orthorhombic MoNbEu2N4 (Pmma); PBE; bulk modulus B: 210 GPa
CoPS (Pca21); PBEsol, at 300 K with vibrations; PBEsol volume at 300 K including vibrational effects: 12.82 Å³/atom
HgPtSe2 (C2/m); r²SCAN+rVV10; magnetic moment: 0.00 μB per atom
tetragonal ZrHf2Ba3O9 (P4/mmm); HSE06; average volume per atom: 14.6 Å³/atom
hexagonal InZnBa (P6_3/mmc); r2SCAN; formation enthalpy: -0.40 eV per atom
rhombohedral PbAgTlTe2 (R-3m); r²SCAN+rVV10; formation enthalpy: -0.30 eV per atom
orthorhombic Fe2Ag7O2Cl9 (Immm); r²SCAN+U+rVV10; average volume per atom: 19.4 Å³/atom
hexagonal dimanganese boride (P6_222); r2SCAN; average volume per atom: 9.2 Å³/atom [lab value: Mn2B (I4/mcm): volume 9.29 Å³/atom (diffraction)]